Calculated properties

[LDA] α-germanium telluride: bulk elastic modulus = 44 GPa [observed: bulk modulus = 36.7 GPa (resonant ultrasound spectroscopy at room temperature)]
[SevenNet-0 (machine-learned potential)] Na₅Li₃HfO₆ [R3]: bulk elastic modulus = 64 GPa
[PBE] Zr4CuHg [P4/mmm]: bulk elastic modulus = 101 GPa
[PET-OMat-S (machine-learned potential)] ordered PdAs₀.₅P₁.₅ [P1]: bulk elastic modulus = 100 GPa
[rigid-ion Morse (force field)] MgCo₃O₄ [C2/m] (remark: not the ground state): bulk elastic modulus = 161 GPa
[PET-OMat-S (machine-learned potential)] Hf₅ZrNi₃Pt₃Ge₆ [Pmm2]: bulk elastic modulus = 140 GPa
[MACE-MPA-0 (machine-learned potential)] Ta₄SiC₃ [Pm3̄m]: bulk elastic modulus = 310 GPa
[MACE-MPA-0 (machine-learned potential)] BaSrTiSnO₆ [Pmmm]: bulk elastic modulus = 149 GPa
[PET-OMat-S (machine-learned potential)] YLuZn₁₇ [R3m]: bulk elastic modulus = 79 GPa
[EAM (force field)] Fe4Co3NiAl8 [Pm-3m]: bulk elastic modulus = 115 GPa
[CHGNet 0.3.0 (machine-learned potential)] In2AlGaN4 [Pm]: bulk elastic modulus = 138 GPa
[LDA] Li4Mg3Cd [R-3m]: bulk elastic modulus = 32 GPa
[PBEsol] MnFe3 [Cmmm]: bulk elastic modulus = 235 GPa
[SevenNet-l3i5+D3(BJ) (machine-learned potential)] ordered Ba₀.₂₅Sr₀.₇₅F₂ [C2/m]: bulk elastic modulus = 69 GPa
[PET-OMAD-S (machine-learned potential)] ordered In₀.₈Al₀.₂As₀.₆P₀.₂Sb₀.₂ [P1]: bulk elastic modulus = 55 GPa
[SevenNet-l3i5 (machine-learned potential)] Hf3ZrV2Re6 [P3m1]: bulk elastic modulus = 232 GPa